Q: What does SevenNet-0 (machine-learned potential) give for Ti2ZnO in Cmcm?
A: The energy of formation is -1.33 eV/atom.

Task: estimate the rVV10 result for a sheet of BSe (two layers, parallel, Se over Se).
Answer: electron affinity 3.27 eV

Task: estimate the PBEsol+DMFT result for YLuNi4Sb2 in P-3m1, no. 164 (m/n superlattice, m = 2, n = 2).
Answer: largest lasting moment of a d shell in the paramagnet 0.088 μB, largest instantaneous moment of a d shell 0.973 μB and mass enhancement of the quasiparticles 1.289

Task: estimate the GGA-PBEsol result for Sc3Ru2Fe in P4/mmm, no. 123.
Answer: density of states within about 0.4 eV of the Fermi level 0.989 states/eV per atom, spin polarisation near the Fermi level -42.60 % and largest spin moment on one atom 1.777 μB

Task: estimate the WC result for Nd2O3 in P-3m1.
Answer: largest spin moment on one atom 2.972 μB
When it is measured, the ordered moment is 1.87 μB (trigonal A-type, ceramic, for Nd, 0.28 K, neutron powder diffraction).

Q: What does WC give for Ca2Ni3CuGe2 in P3m1, no. 156 (remark: doubtful: it includes the strain energy of another functional's geometry)?
A: The energy of formation is -0.43 eV/atom.

Q: What does LAK give for B2 VRu?
A: The energy of formation is -0.33 eV/atom.

Task: estimate the r²SCAN+D3(BJ) result for AgC2N3 in Cmcm (remark: doubtful: two programs disagree under rev-vdW-DF2).
Answer: volume 13.5 Å³/atom
In experiments on AgC2N3 (Pnma), the volume is 14.53 Å³/atom (diffraction).

Q: What does GGA-PBEsol give for Ca6SnGeO2 in P4/mmm, no. 123 (m/n superlattice, m = 1, n = 1)?
A: The energy of formation is -1.65 eV/atom.

Task: estimate the r²SCAN result for CdZn5Se3S3 in R3, no. 146 (m/n superlattice, m = 2, n = 2).
Answer: mean electron mass 0.16 m_e

Q: What does GGA-PBEsol give for InCrFBrCl in Pmmm (1 + 1 superlattice)?
A: The density of states within about 0.4 eV of the Fermi level is 0.173 states/eV per atom, the spin polarisation near the Fermi level is 98.38 %, the shear modulus (Hill average) is 21.67 GPa, the Young's modulus (Hill average) is 56.81 GPa, the largest spin moment on one atom is 3.427 μB and the Poisson's ratio (Hill average) is 0.311.

Q: What does PET-OMat-S (machine-learned potential) give for HfZrTi2Ir2 in Pmma, no. 51 (m/n superlattice, m = 2, n = 2)?
A: The energy of formation is -0.77 eV/atom.

Task: estimate the MACE-MPA-0 (machine-learned potential) result for In2SbAs in P4/mmm, no. 123 (m/n superlattice, m = 1, n = 1).
Answer: volume 26.1 Å³/atom

Q: What does PET-OMat-S (machine-learned potential) give for Zn2SnPbPBi2Sb in P1, no. 1 (m/n superlattice, m = 1, n = 1)?
A: The energy of formation is 0.04 eV/atom.

Q: What does HSE give for BaMgCoGa2 in P4/mmm, no. 123?
A: The density of states within about 0.4 eV of the Fermi level is 0.441 states/eV per atom.

Task: estimate the MACE-MPA-0 (machine-learned potential) result for Ba2Sr3Pt in Immm, no. 71.
Answer: elastic Debye temperature 129.9 K